With RPBE, we obtain for Al$_2$GaP$_3$ (P3m1, #156) (-2.4% biaxial strain in the (0001) plane) an electron band mass of 0.33 m0.
With HSE06@PBE, we obtain for CdZn5S6 (P3m1) (+3% biaxial strain in the (0001) plane, other dimensions held) a theoretical E$_g$ of 2.41 eV.
With DFT-PBEsol, we obtain for Al$_2$Os (Immm, #71) an electronic DOS in a window of about ±0.4 eV centered on the Fermi energy of 0.672 states/eV per atom and a largest atomic spin magnetic moment of 0.000 μB.
With HSE06@PBE, we obtain for LuCsS$_2$ (R$\bar{3}$m, #166) a theoretical E$_g$ of 3.14 eV.
With GW (G0W0@PBE), we obtain for Pb2ZrTiO6 (P4mm) (-3% uniaxial strain along [001]) a theoretical E$_g$ of 3.59 eV.
Calculations on parkerite-type Bi$_2$Pd$_3$Se$_2$ (-1% biaxial strain in the (100) plane) with DFT (LDA) yield a mean atomic volume of 20.9 Å³/atom.
With DFT (LDA), we obtain for Si (Ia-3) an aggregate shear-wave velocity V$_S$ of 5.039 km s⁻¹ and an elastic-constant Debye temperature T$_D$ of 636.8 K. As measured, it has a Debye temperature of 517 K (polycrystal, calorimetric, low-temperature heat capacity). As measured, Si (Fd-3m) has a transverse speed of sound of 5.84 km/s (approximate, anisotropic).
With DFT-PBEsol, we obtain for ZrHfCa$_2$O$_6$ (Fm$\bar{3}$m, #225) (remark: without LO-TO splitting) a highest phonon wavenumber at q = 0 (without LO–TO splitting) of 896 cm-1.
With PET-MAD-S 1.6 (machine-learned potential), we obtain for zinc monoxide (-1.5% biaxial strain in the (0001) plane) (remark: without LO-TO splitting) a highest phonon wavenumber at q = 0 (without LO–TO splitting) of 559 cm-1. Measurements on ZnO (P63mc) find a highest zone-centre phonon of 552 cm⁻¹ (the silent B1 mode, at 10 K, by inelastic neutron scattering, on a single crystal).
Calculations on zinc-blende Si$_{0.5}$Sn$_{0.5}$ (-1% uniaxial strain along [111]) with revPBE yield a mean atomic volume of 28.3 Å³/atom.
Calculations on ordered K$_{0.6}$Na$_{0.4}$Br (I4/mmm, #139) with DFT-PBE yield an a-axis lattice constant of 4.595 Å, a cell length c of 32.18 Å, a crystal density of 2.751 g/cm3 and a mean nearest-neighbour distance of 3.162 Å.
With HSE06@PBE, we obtain for ordered Mg$_{0.5}$Zn$_{0.5}$S (P$\bar{4}$m2, #115) a theoretical E$_g$ of 3.61 eV.
With PET-OMat-S (machine-learned potential), we obtain for Zn$_3$PbSe$_2$Te$_2$ (R3m, #160) a formation energy of -0.34 eV/atom.
Calculations on SnNiSe (P2$_1$3, #198) (-3% biaxial strain in the (111) plane) with PET-MAD-S 1.6 (machine-learned potential) yield a mean atomic volume of 17.9 Å³/atom.
Calculations on Al$_2$PBr (P$\bar{6}$m2, #187) with rev-vdW-DF2 yield a mean atomic volume of 25.6 Å³/atom.
Calculations on NbTaO$_5$ (Pmn2$_1$, #31) (-1% uniaxial strain along [010]) with DFT (LDA) yield a strain energy of 1.866 meV per atom and a uniaxial stress (tension positive) of -4.192 GPa.